Calculated properties

## LiBaBi in P-62m, (10-10) surface plane, film 7.3 angstroms in thickness
PBE results
ionization energy: 2.78 eV

## Cu2Al3 in P-3m1
PBEsol results
density of states within about 0.4 eV of the Fermi level: 0.285 states/eV per atom

## Mg3AlSi8 in R-3m
PET-OMat-S (machine-learned potential) results
bulk modulus: 62 GPa

## HfTiO4 in Pmc21, (110) surface, 3.6 Å film
SevenNet-0 (machine-learned potential) results
remark: doubtful
surface energy: 0.44 J/m2

## CdHgSSe in R3m, (11-20) surface, 6.5 Å film
LDA results
theoretical band gap: 1.04 eV

## fcc nickel, (111) surface plane, film 9.9 angstroms in thickness
PBEsol results
remark: doubtful: it includes the strain energy of another functional's geometry
surface energy: 2.30 J/m2
experiment: Ni (Fm-3m): mean surface energy 1.73 J/m²

## Zn2GaAl3O8 in Cm, V_{Zn}^{0} defect (site 2 of 2), 28 atoms per supercell
LDA results
theoretical widest gap near the Fermi level: 2.749 eV
theoretical gap between filled and empty levels: 0.000 eV

## wolframite-type magnesium tungstate, (001) surface plane, film 4.9 angstroms in thickness
PBEsol results
theoretical band gap: 4.42 eV
experiment: bulk MgWO4 (P2/c): band gap 4.95 eV (77 K, excitation threshold of thermally stimulated luminescence)

## Ba4Si7Ge in C2
PET-OMat-S (machine-learned potential) results
volume: 26.2 Å³/atom

## HgInGaSe4 in C2
PBEsol results
theoretical band gap: 0.71 eV

## CsK3Br4 in Im-3m, Se_{Br} defect, dopant: Se, 25%
PBEsol results
net spin moment of the cell: 1 μB
largest spin moment on one atom: 0.482 μB

## Li2FCl in P3m1, (11-20) surface, 14.2 Å film
PBE results
mean distance to the nearest neighbour: 1.961 Å
distance between the film's outermost nuclei: 13.19 Å
shortest distance between two atoms: 1.781 Å

## K2AgVS4 in Fddd
MS2 results
remark: doubtful: it includes the strain energy of another functional's geometry
energy of formation: -0.99 eV/atom

## TaNbO5 in Pm, N_{O} defect (next to 2 Ta), on 1 of 20 sublattice sites
LDA results
remark: doubtful
theoretical widest gap near the Fermi level: 0.832 eV

## TaV5N6 in P-62m
r²SCAN results
energy of formation: -1.27 eV/atom

## Ti3Co2NiSi3 in Amm2
PBE results
density of states within about 0.4 eV of the Fermi level: 0.768 states/eV per atom

## orthorhombic zinc silicon nitride, (010) surface plane, film 12.6 angstroms in thickness
PBE results
ionization energy: 6.03 eV

## CSi3 in P3m1, (11-20) surface plane, film 6.8 angstroms in thickness
PBE+D3(BJ) results
theoretical smallest direct gap: 0.576 eV

## CoNiGeSi in P2_1, (100) surface plane, film 13.5 angstroms in thickness
PBEsol results
density of states within about 0.2 eV of the Fermi level: 0.526 states/eV per atom

## VTaC2 in R-3m, (10-10) surface, 5.2 Å film
rev-vdW-DF2 results
density of states within about 0.2 eV of the Fermi level: 0.502 states/eV per atom

## W4Mo in R-3m
r²SCAN results
density of states within about 0.4 eV of the Fermi level: 0.459 states/eV per atom

## NbW2SiGe5 in Cm, (010) surface, 9.3 Å film
LDA results
density of states within about 0.2 eV of the Fermi level: 0.706 states/eV per atom

## MoSi2-type Hf2Cu in I4/mmm, (100) surface, 6.3 Å film
PBE results
work function: 3.45 eV

## niobium disulfide in P6_3/mmc, ultrathin sheet, 1L
PBE results
work function: 6.14 eV

## InAlGa2Sb4 in Pmm2
MACE-MPA-0 (machine-learned potential) results
bulk modulus: 47 GPa

## In4Se3S in Cm, ultrathin sheet, 2L
HSE06@PBE results
remark: doubtful
ionization energy: 6.06 eV

## zirconium titanate in Pc, (010) surface plane, film 14.9 angstroms in thickness
WC results
electron affinity: 4.10 eV

## KInTe2 in I4/mcm, (101) surface plane, film 5.7 angstroms in thickness
HSE06@PBE results
theoretical band gap: 2.46 eV

## cobalt(II) selenide in P6_3/mmc, (11-20) surface plane, film 8.9 angstroms in thickness
PBE results
theoretical band gap: 0.00 eV

## InAlPAs in Cc, neutral As vacancy, 32-atom cell
AM05 results
remark: doubtful
net spin moment of the cell: 0.323 μB
largest spin moment on one atom: 0.045 μB

## TiSe in Pnma, (100) surface, 16.0 Å film
PBEsol results
remark: doubtful: the cells may differ in a second way, such as a distortion that only some of them made, so their differences needn't come from the stated change
surface energy: 1.75 J/m2

## W2Se3Te in C2/m
PBE results
remark: doubtful: it includes the strain energy of another functional's geometry
energy of formation: -0.38 eV/atom